| Formula | Space group | Case | measured | Functional | Theoretical bandgap [eV] |
|---|---|---|---|---|---|
| LaY$_2$NC$_2$ | P$\bar{3}$m1, #164 | - | - | DFT (PBEsol) | 0.0 |
| NaCaP | P4/nmm, #129 | - | - | r²SCAN0 | 3.1 |
| ScZrRhCu | F-43m | at 12 GPa | - | PBEsol+DMFT | 0.0 |
| Cd$_2$HgBeS$_4$ | R3m, #160 | - | - | HSE06 hybrid DFT | 1.9 |
| Be2SSe | I-42d | at 16 GPa | - | HISS | 3.8 |
| rocksalt gallium telluride | Fm$\bar{3}$m, #225 | - | GaTe (layered, C2/m): band gap = 1.8 eV (0 K) | HISS | 0.0 |
| LuTlSSe | P$\bar{6}$m2, #187 | - | - | LDA (VWN) | 0.8 |
| MgSi$_5$ | P$\bar{6}$m2, #187 | - | - | HSE06 hybrid DFT | 0.0 |
| GaAlBAs$_3$ | P3m1, #156 | +1.5% (0001) biaxial strain | - | SCAN | 0.4 |
| Pd$_9$MgZn$_2$ | P$\bar{3}$m1, #164 | - | - | HSE06 hybrid DFT | 0.0 |
| InBr$_2$I | P6$_3$/mmc, #194 | cell parameters taken from GaBr$_2$I | - | MGGAC | 0.9 |
| InAlPAs | Pmm2, #25 | +3% (001) biaxial strain | - | rSCAN | 1.5 |
| cubic manganese hexafluorozirconate | - | +0.5% (001) biaxial strain | - | PBE0 | 6.6 |
| GeSi$_7$ | Pmm2, #25 | +3% uniaxial deformation along [001] | - | HSE06 hybrid DFT | 1.0 |
| SrWS$_4$ | I4$_1$/a, #88 | - | - | HSE06 hybrid DFT | 2.0 |
| Ca$_2$Au$_2$Ag$_2$SiGe$_3$ | C2, #5 | - | - | HSE06 hybrid DFT | 0.0 |
| GaBr$_2$I | P6$_3$/mmc, #194 | - | - | HISS | 2.5 |
| palmierite-type barium orthovanadate | - | - | band gap = 3.8 eV (powder, diffuse reflectance) | LDA+U | 3.9 |
| RbMgRhH$_6$ | F$\bar{4}$3m, #216 | - | - | TPSSh | 4.0 |
| Al$_4$N$_2$AsSb | Pmm2, #25 | - | - | DFT (PBEsol) | 0.0 |
| TiSi$_3$C$_4$ | Amm2, #38 | -2% (001) biaxial strain | - | HSE06 hybrid DFT | 2.3 |
| SrCd$_2$C$_3$N$_6$ | C2/m, #12 | - | - | DFT (PBEsol) | 2.6 |
| RbAgAsCl$_6$ | C2, #5 | cell parameters taken from KAgAsCl$_6$ | - | HSE06 hybrid DFT | 0.0 |
| La$_2$PtCu | Amm2, #38 | - | - | DFT (PBEsol) | 0.0 |
| SrCaSc4O8 | F-43m | +2.25% biaxial strain in the (110) plane, other dimensions held | - | HSE06 hybrid DFT | 5.4 |
| Cd$_5$ZnSSe$_5$ | R3, #146 | +1% (0001) biaxial strain, out-of-plane dimension fixed | - | r2SCAN meta-GGA | 1.2 |
| YTlSe2 | P63/mmc | - | - | DD-PBE0 | 1.9 |
| zincblende beryllium oxide | - | at 4 GPa | BeO (wurtzite, P63mc) at ambient pressure: band gap = 10.6 eV | r²SCAN+D3(BJ) | 7.8 |
| RbOsF$_6$ | R$\bar{3}$m, #166 | - | - | DFT (PBEsol) | 1.2 |
| ScHfAu$_2$ | I4/mmm, #139 | cell parameters taken from ScHfIr$_2$ | - | HSE06 hybrid DFT | 0.0 |
| RbAuSe | Cmcm, #63 | - | - | HSE06 hybrid DFT | 2.7 |
| Li4SrP2 | R-3m | - | - | HSE06 hybrid DFT | 1.6 |